Calculated properties

With HSE, we obtain for rhombohedral TlTaF$_{6}$ (thallium tantalum fluoride) [R$\bar{3}$m] a calculated E$_{g}$ (direct) of 7.321 eV and a median optical transition energy E$_{med}$ of 10.09 eV.
Calculations on monoclinic Sc$_{3}$InGa$_{2}$Al$_{4}$As$_{10}$ [C2] with GGA-PBEsol yield a calculated E$_{g}$ (direct) of 0.864 eV.
Calculations on Mg4SSe2Te [R3m] with AK13 yield a calculated E$_{g}$ (direct) of 3.971 eV.
Calculations on tetragonal SrZrN$_{2}$ (strontium zirconium nitride) [I$\bar{4}$2d] (pressurized to 4.5 GPa) with GGA-PBEsol yield a calculated E$_{g}$ (direct) of 2.571 eV.
Calculations on C2Br3N [Cmc21] (at 3 GPa) with GW (G0W0@HSE06) yield a calculated E$_{g}$ (direct) of 5.579 eV.
With GGA-PBEsol, we obtain for tetragonal Tl$_{2}$ZnF$_{4}$ (thallium zinc fluoride) [I4/mmm] ((001) plane strained biaxially by +2%) a calculated E$_{g}$ (direct) of 3.563 eV.
With GGA-PBEsol, we obtain for triclinic C$_{10}$H$_{10}$O$_{4}$Se$_{2}$ [P$\bar{1}$] a calculated E$_{g}$ (direct) of 2.842 eV.
With DD-r2SCANH, we obtain for Al5As3Se3 [Pmm2] (at 1 GPa) a calculated E$_{g}$ (direct) of 2.320 eV.
Calculations on trigonal AuCuBrI [P3m1] with QSGW yield a calculated E$_{g}$ (direct) of 1.862 eV.
Calculations on monoclinic ScGa$_{2}$AlN$_{4}$ (scandium gallium aluminum nitride) [Pm] (+4.5% [100]/[010] shear strain) with GLLB-SC yield a calculated E$_{g}$ (direct) of 4.334 eV.
Calculations on tetragonal HfOSe [P4/nmm] with DD-r2SCANH yield a calculated E$_{g}$ (direct) of 1.747 eV.
In experiments on AgGaSe2 (chalcopyrite, I-42d), the band gap is 1.8 eV (298 K, direct). Calculations on tetragonal AgGaSe$_{2}$ (silver gallium selenide) [P4$_{2}$/m] with rSCAN yield a calculated E$_{g}$ (direct) of 2.755 eV.
With GGA-PBEsol, we obtain for cubic perovskite PbTiO$_{3}$ a calculated E$_{g}$ (direct) of 1.558 eV.
With r2SCAN+D3(BJ), we obtain for monoclinic InSH [Pm] (-1% axial strain in the [001] direction) a calculated E$_{g}$ (direct) of 2.236 eV.
With LAK, we obtain for rhombohedral Lu$_{3}$IrO$_{6}$ (lutetium iridium oxide) [R$\bar{3}$] (fixed Sc$_{3}$IrO$_{6}$ cell) a calculated E$_{g}$ (direct) of 2.970 eV.
Calculations on rhombohedral YInS$_{2}$ (yttrium indium sulfide) [R$\bar{3}$m] with HSE yield a calculated E$_{g}$ (direct) of 2.771 eV.
Calculations on triclinic Y$_{3}$GaSe$_{4}$S$_{2}$ [P1] (+3.6% biaxial strain parallel to (001), zero out-of-plane strain) with r²SCAN yield a calculated E$_{g}$ (direct) of 2.147 eV.
With PBEsol0, we obtain for trigonal KNa$_{2}$Cl$_{3}$ (potassium sodium chloride) [P$\bar{3}$m1] a calculated E$_{g}$ (direct) of 7.081 eV.
Calculations on trigonal AlAsSiS [P3m1] ((0001) plane strained biaxially by -1%) with r2SCAN+D3(BJ) yield a calculated E$_{g}$ (direct) of 2.412 eV.
With PBE0, we obtain for cubic LuF$_{3}$ (lutetium fluoride) [Pm$\bar{3}$m] a calculated E$_{g}$ (direct) of 9.710 eV.
With HISS, we obtain for triclinic C$_{6}$H$_{12}$N$_{2}$S$_{4}$ [P$\bar{1}$] a calculated E$_{g}$ (direct) of 1.627 eV.
Measurements on unstrained TiO2 (anatase, I41/amd) find a smallest direct gap of 3.98 eV (experiment quoted from earlier work). Calculations on anatase TiO$_{2}$ [I4$_{1}$/amd] ((001) plane strained biaxially by -1%) with PBEsol+U yield a calculated E$_{g}$ (direct) of 2.803 eV.
With r²SCAN, we obtain for cubic Sn$_{3}$P$_{4}$ (tin phosphide) [P$\bar{4}$3m] (fixed Ge$_{3}$P$_{4}$ cell) a calculated E$_{g}$ (direct) of 0.683 eV.
Calculations on tetragonal Hf$_{2}$SnGeO$_{8}$ [I$\bar{4}$m2] with AM05 yield a calculated E$_{g}$ (direct) of 3.235 eV.